DFT results

GeSb2Te4 (space group R3m) by HSE06@PBE → calculated largest eigenvalue gap in the neighborhood of the Fermi level 0.300 eV, calculated energy gap between occupied and unoccupied states 0.300 eV
Ga3AlP2As2 (space group R3m) by GGA-PBEsol → calculated largest eigenvalue gap in the neighborhood of the Fermi level 1.107 eV, calculated energy gap between occupied and unoccupied states 1.107 eV
AgBiAsI (space group R3m), S substituting for As, 14.3% S by r2SCAN+rVV10 → calculated largest eigenvalue gap in the neighborhood of the Fermi level 0.389 eV, calculated energy gap between occupied and unoccupied states 0.000 eV
SnGe3S4 (space group Pm), neutral Ge on the Sn site (Ge_Sn), 32-atom supercell by HSE06@PBE → calculated largest eigenvalue gap in the neighborhood of the Fermi level 1.571 eV, calculated energy gap between occupied and unoccupied states 1.571 eV; vs experiment: Ge0.75Sn0.25S (Pnma): band gap = 1.4 eV (nanostructure, diffuse reflectance)